First-principles data

CeTi$_2$O$_6$ (11$\bar{2}$0) surface (P$\bar{3}$1m), film thickness 5.1 Å / HSE06 / theoretical direct gap E$_g$,dir: 3.575 eV [measured: bulk CeTi2O6 (C2/m): band gap 2.7 eV]
Al3B2As5 (R3m), (11-20) surface, 7.5 Å film / PBEsol / theoretical direct gap E$_g$,dir: 0.921 eV
GaAlNAs (100) surface (Pmn2$_1$), film thickness 5.2 Å / mBEEF / theoretical direct gap E$_g$,dir: 1.499 eV
ZrTiO$_4$ (zirconium titanate) (P$\bar{4}$2$_1$m), (100) surface plane, film thickness 9.4 Å / HSE12 / theoretical direct gap E$_g$,dir: 5.125 eV [measured: bulk ZrTiO4 (alloy, Pbcn): band gap 3.65 eV (diffuse reflectance at room temperature)]
BaSrSeTe (11$\bar{2}$0) surface (R3m), film thickness 11.6 Å / HSEsol / theoretical direct gap E$_g$,dir: 2.203 eV
PbTe$_2$ (001) surface (Pa$\bar{3}$), film thickness 11.4 Å / HSEsol / theoretical direct gap E$_g$,dir: 0.899 eV
BeZn$_3$S$_2$Se$_2$ (11$\bar{2}$0) surface (R3m), film thickness 9.5 Å / HSE03 / theoretical direct gap E$_g$,dir: 3.222 eV
Ge3N4, (0001) film, about 8 Å thick, with P for the outermost N / r2SCAN / theoretical direct gap E$_g$,dir: 1.336 eV
MgI$_2$ (magnesium iodide) (P3m1), two-dimensional structure, 1L / optB86b-vdW / theoretical direct gap E$_g$,dir: 4.037 eV
SrCuAs (11$\bar{2}$0) surface (P$\bar{6}$m2), film thickness 8.3 Å / vdW-DF2 / theoretical direct gap E$_g$,dir: 0.203 eV
LiBeAs (11$\bar{2}$0) surface (P6$_3$mc), film thickness 7.7 Å / HSE06 / theoretical direct gap E$_g$,dir: 1.758 eV
Sn$_3$PtS$_8$ (R$\bar{3}$m), two-dimensional structure, 1L / HSE06+D3 / theoretical direct gap E$_g$,dir: 2.607 eV
Cs3NaTe4 (Immm) / HISS+SOC / theoretical direct gap E$_g$,dir: 1.679 eV / hole eff. mass (directional harmonic avg.): 1.189 m_e
BaZrO$_3$ (BZO) (R$\bar{3}$c), (11$\bar{2}$0) surface plane, film thickness 5.9 Å / HSE06 / theoretical direct gap E$_g$,dir: 4.826 eV [measured: bulk BaZrO3 (cubic perovskite, Pm-3m): smallest direct gap 4.86 eV (UV-visible transmittance)]
NaH$_3$O$_2$ (Pbca), two-dimensional structure, 2 ML / r²SCAN+D3(BJ) / theoretical direct gap E$_g$,dir: 4.969 eV
Pb$_2$CdS$_2$Se (010) surface (P1), film thickness 4.2 Å / HISS / theoretical direct gap E$_g$,dir: 2.667 eV
RbAgC2 (P4/mmm), (110) surface, 12.6 Å film / r²SCAN+rVV10 / theoretical direct gap E$_g$,dir: 2.725 eV
Ag$_2$ZrCl$_6$ (10$\bar{1}$1) surface (R$\bar{3}$), film thickness 10.9 Å / HSE06 / theoretical direct gap E$_g$,dir: 3.824 eV
BiInS$_3$ (Pnma) / HSE06 / theoretical direct gap E$_g$,dir: 2.583 eV [measured: BiInS3 (Pnma): band gap 1.3 eV (film, 500 nm, optical absorption)]
Hf$_2$ZrTi$_2$S$_{10}$ (C2/m), two-dimensional structure, 2 ML / SOGGA / theoretical direct gap E$_g$,dir: 0.466 eV
RbLuO2 (P63/mmc), (11-20) surface, 5.1 Å film / BEEF-vdW / theoretical direct gap E$_g$,dir: 1.082 eV
Tl$_2$ZnSnSe$_4$ (I$\bar{4}$2m) / r²SCAN+SOC / theoretical direct gap E$_g$,dir: 0.727 eV
alpha-rhombohedral boron (10$\bar{1}$1) surface, film thickness 4.0 Å / SOGGA / theoretical direct gap E$_g$,dir: 0.161 eV [measured: B (amorphous): smallest direct gap 2.08 eV (298 K, onset of direct absorption, tentative assignment, 0.37 um film, optical absorption)]
KBr3 (P-1), (110) surface, 10.9 Å film / mTASK / theoretical direct gap E$_g$,dir: 2.734 eV
KLiHgF6 (P312), (11-20) surface, 8.1 Å film / HSE06 (remark: doubtful: the cells may differ in a second way, such as a distortion that only some of them made, so their differences needn't come from the stated change) / theoretical direct gap E$_g$,dir: 0.695 eV
NaP (sodium monophosphide) (P2$_1$2$_1$2$_1$), (001) surface plane, film thickness 15.1 Å / PBEsol / theoretical direct gap E$_g$,dir: 1.085 eV
In4HgSe3 (Pmn21), (110) surface, 12.0 Å film / HISS / theoretical direct gap E$_g$,dir: 0.795 eV
Pb$_6$STe$_5$ (10$\bar{1}$0) surface (P$\bar{3}$m1), film thickness 7.8 Å / HSE06 / theoretical direct gap E$_g$,dir: 1.076 eV
SnI$_2$O$_6$F$_2$ (P2$_1$), two-dimensional structure, 2 ML / r²SCAN+SOC / theoretical direct gap E$_g$,dir: 3.933 eV [measured: bulk SnI2O6F2 (P21): band gap 4.08 eV]
CdZn$_3$Se$_3$Te (11$\bar{2}$0) surface (P3m1), film thickness 8.2 Å / HISS / theoretical direct gap E$_g$,dir: 2.834 eV
MoSSe (Pmma), two-dimensional structure, 1L / HSEsol / theoretical direct gap E$_g$,dir: 2.113 eV
Zr$_2$Pt$_3$Se$_{10}$ (C2/m), two-dimensional structure, 1L / HSE06+D3(BJ) / theoretical direct gap E$_g$,dir: 1.346 eV / hole eff. mass (directional harmonic avg.): 0.545 m_e